Computed values

antifluorite diberyllium boride by PBEsol => bulk modulus 149 GPa; vs experimental value: bulk modulus = 126 GPa (ceramic, ultrasonic velocity)
Ba2B6O13H4 in P21, #4, r²SCAN-relaxed geometry by an optimally tuned hybrid with spin-orbit coupling => theoretical band gap 9.13 eV
InI (indium monoiodide) in Cmcm, #63 by r2SCAN+rVV10 => volume 36.0 Å³/atom; vs experimental value: volume = 37.20 Å³/atom (diffraction)
Lu7CsSe11 in Cmce, #64, lattice parameters and atomic positions from r2SCAN+rVV10 by PBE0 => theoretical least direct gap 3.03 eV
LiNiPO4 in Pnma by rev-vdW-DF2 => volume 9.8 Å³/atom; vs experimental value: volume = 9.81 Å³/atom (diffraction)
alpha-manganous sulfide, r²SCAN-relaxed geometry by HSE06 => theoretical band gap 2.88 eV
rock-salt NaF in Fm-3m, on the r2SCAN structure by r2SCAN0 => theoretical band gap 9.92 eV; vs experimental value: band gap = 11.6 eV (NaCl structure)
LiH (lithium hydride) in Fm-3m, #225 by optB86b-vdW => lattice constant a 4.012 Å; vs experimental value: a = 4.1 Å
inverse spinel magnesium ferrite in Imma, #74 by HSE06+D3 (remark: D3 may have made this false) => energy of formation -2.15 eV/atom; vs experimental value: MgFe2O4 (α, cubic, Fd-3m): formation enthalpy = -1428 kJ/mol
InCl3 (indium trichloride) in C2/m, #12 by BEEF-vdW => theoretical band gap 3.32 eV
pyrite cobalt disulphide by LDA => energy of formation -0.60 eV/atom; vs experimental value: formation enthalpy = -153.1 kJ/mol (cubic, 298 K)
BiPdEr in F-43m, #216 by rev-vdW-DF2 => energy of formation -0.93 eV/atom